First-principles data

VTiCN [P4/nmm] | DFT (PBEsol) | c$_{33}$: 610.2 GPa | c$_{44}$: 180.5 GPa | ν (Hill average): 0.217 | polycrystalline longitudinal elastic wave velocity v$_{l}$: 10.14 km s⁻¹ | S-wave velocity of the polycrystalline material: 6.093 km s⁻¹ | elastic Debye temperature θ$_{D}$: 963.0 K
SiC [P3m1], +3% biaxial strain in the (11-20) plane | Tersoff (force field) (remark: without LO-TO splitting) | highest optical phonon frequency at Γ: 968 1/cm; vs expt.: unstrained SiC (3-layer polytype, F-43m): highest zone-centre phonon = 795 cm⁻¹ (Raman)
HfIrSb [F-43m, #216], in the unit cell of TiIrSb | hybrid DFT (HSE06) | calculated E$_{gap}$: 2.39 eV
BaAgI5Br [P1] | DFT (r2SCAN) | cell volume per atom: 45.8 A^3/atom
Ni$_{2}$AuCu$_{3}$ [P4/mmm, #123] | EAM (force field) (remark: doubtful: it relaxed to a cell whose proportions differ from the given one's by over 8%) | cell volume per atom: 12.7 A^3/atom
SrAg$_{2}$Se$_{2}$ [I4/mmm, #139] | rSCAN (remark: doubtful: it includes the strain energy of another functional's geometry) | energy difference ΔE with respect to the P-3m1 phase: 74.93 meV atom⁻¹
Cu3Au-type Pt$_{3}$In, (111) plane strained biaxially by +1.6%, remaining dimensions unchanged | DFT (PBEsol) | N(E) within ~0.2 eV of E$_{F}$: 0.775 states/eV per atom | mean magnitude of the group velocity on the Fermi surface: 3.860 10⁵ m/s | elastic strain energy: 12.45 meV atom⁻¹ | average in-plane stress (tensile positive): 7.408 GPa
Ag$_{2}$ZnGa [I-4m2, #119] | hybrid DFT (HSE06) | N(E) within ~0.2 eV of E$_{F}$: 0.243 states/eV per atom | mean magnitude of the group velocity on the Fermi surface: 10.22 10⁵ m/s
InGaP$_{2}$ [R3m, #160] | DFT (LDA) | cell volume per atom: 22.3 A^3/atom
CdZn3Se4 [R3m] | GW (G0W0 from r²SCAN) | calculated direct band gap: 2.001 eV; vs expt.: CdZn3Se4 (alloy, F-43m): band gap = 2.46 eV (film, 15 K, photoluminescence)
L21 ScCo$_{2}$Sn | MS2 | calculated E$_{gap}$: 0.00 eV
W$_{3}$Te$_{4}$ [P6$_{3}$/m, #176] | PET-MAD-S 1.6 (machine-learned potential) | E$_{f}$: 0.22 eV atom⁻¹